{"compound": "AlB2-type VB2", "system": "(11-20) surface, 7.5-Å-thick slab", "method": "DFT (PBE)", "surface energy [J/m2]": 3.13}
{"compound": "La2Zn6SnGe2", "space_group": "Amm2", "method": "PET-OMat-S (machine-learned potential)", "energy of formation [eV/atom]": -0.42}
{"compound": "CoAg", "system": "slab cut parallel to the (11-20) plane, approximately 8 Å thick, {110} in cubic notation, with rhodium replacing the outermost silver", "method": "DFT (PBE)", "density of states within about 0.2 eV of the Fermi level [states/eV per atom]": 1.260, "spin polarisation near the Fermi level [%]": -75.05, "largest spin moment on one atom [μB]": 2.003}
{"compound": "Al4Hf2C5", "space_group": "R-3m", "system": "neutral O interstitial defect, 33-atom cell, chemical potentials of the pure elements", "method": "DFT (PBE)", "defect formation energy [eV]": -0.75}
{"compound": "orthorhombic Cu2GeSe3", "system": "(100) surface, 4.0-Å-thick slab", "method": "DFT (PBE)", "surface energy [J/m2]": 0.23}
{"compound": "Ca2CuO2Cl2", "space_group": "I4/mmm", "method": "PET-OMat-S (machine-learned potential)", "volume [Å³/atom]": 16.8, "lab value": "volume = 15.99 Å³/atom (diffraction)"}
{"compound": "Mg2SSe", "space_group": "R-3m", "system": "N-for-S substitution, 1 of 8 replaced", "method": "DFT (PBEsol)", "lattice constant a [Å]": 3.700, "lattice constant c [Å]": 36.92, "mean distance from the doped site to its 6 nearest neighbours [Å]": 2.252, "change in volume per atom [%]": -2.781}
{"compound": "InCu3O2", "space_group": "R-3m", "system": "(0001) surface, 9.7 Å film", "method": "BLYP", "density of states within about 0.2 eV of the Fermi level [states/eV per atom]": 0.043}
{"compound": "monoclinic HfO2", "system": "(010) surface, 7.8-Å-thick slab", "method": "DFT (PBEsol)", "ionization energy [eV]": 3.75}
{"compound": "Ni3Zn2Ga", "space_group": "P4/mmm", "method": "MACE-MPA-0 (machine-learned potential)", "shear modulus (Hill average) [GPa]": 43.09, "Young's modulus (Hill average) [GPa]": 117.7, "elastic constant C11 [GPa]": 197.2, "elastic constant C12 [GPa]": 98.55, "elastic constant C13 [GPa]": 141.5, "elastic constant C33 [GPa]": 151.1}
{"compound": "α-cristobalite GeO2", "space_group": "P41212", "system": "(001) surface, 10.8 Å film", "method": "rSCAN", "ionization energy [eV]": 8.40}
{"compound": "Cd2Zn4Se3Te3", "space_group": "P3m1", "method": "MACE-MPA-0 (machine-learned potential)", "shear modulus (Hill average) [GPa]": 18.15, "Young's modulus (Hill average) [GPa]": 48.00, "elastic constant C11 [GPa]": 70.63, "elastic constant C12 [GPa]": 36.15, "elastic constant C13 [GPa]": 26.50, "elastic constant C33 [GPa]": 85.37}
{"compound": "L10-ordered MnGa", "system": "(110) surface, 11.3-Å-thick slab", "method": "DFT (PBE)", "remark": "doubtful: it includes the strain energy of another functional's geometry", "surface energy [J/m2]": 1.35}
{"compound": "Mo3S4SeTe", "space_group": "Cm", "system": "neutral antisite Se on the S sublattice (site 2 of 4), 27-atom supercell", "method": "r2SCAN+D3(BJ)", "mean outward shift of the defect site's first shell of neighbours [Å]": 0.013, "largest shift of a host atom [Å]": 0.040}
{"compound": "BaSr2O3", "space_group": "P-3m1", "system": "neutral Sr vacancy, 24-atom supercell", "method": "r2SCAN meta-GGA", "net spin moment of the cell [μB]": 2, "largest spin moment on one atom [μB]": 0.217}
{"compound": "NaAlGe", "space_group": "P4/nmm", "system": "(100) surface, 10.5-Å-thick slab", "method": "DFT (PBEsol)", "remark": "doubtful: it includes the strain energy of another functional's geometry", "surface energy [J/m2]": 0.64}
{"compound": "Y2InN3", "space_group": "Pmmm", "method": "DFT (PBEsol)", "mean electron mass [m_e]": 0.12}
{"compound": "FeAsS", "space_group": "P21/c", "system": "(010) surface, 5.6 Å film", "method": "DFT (PBEsol)", "remark": "doubtful", "electron affinity [eV]": 4.74}
{"compound": "ScNi6C2TeS", "space_group": "Pm", "method": "PET-OMat-S (machine-learned potential)", "remark": "doubtful: the cell and its end members may not have kept one structure", "energy of mixing from ScNi6C2Te2 and ScNi6C2S2 in the Pm structure [meV/atom]": 8.263}
{"compound": "CuSn4", "space_group": "Ccce", "system": "(110) surface, 11.1 Å film", "method": "DFT (PBE)", "remark": "doubtful", "density of states within about 0.2 eV of the Fermi level [states/eV per atom]": 0.454}
{"compound": "1T-TiSe2", "space_group": "P-3m1", "system": "neutral Ti vacancy, 27-atom supercell", "method": "PBE+D3(BJ)", "density of states within about 0.4 eV of the Fermi level [states/eV per atom]": 0.398}
{"compound": "ZnNi3TiSiO8", "space_group": "R3m", "method": "DFT (PBEsol)", "energy of formation [eV/atom]": -1.72}
{"compound": "SnGeSi", "space_group": "P3m1", "method": "r2SCAN+D3(BJ)", "density of states within about 0.4 eV of the Fermi level [states/eV per atom]": 0.046}
{"compound": "Nb2CN", "space_group": "P-3m1", "system": "neutral native N interstitial, 36-atom supercell", "method": "DFT (PBEsol)", "largest shift of a host atom [Å]": 0.600}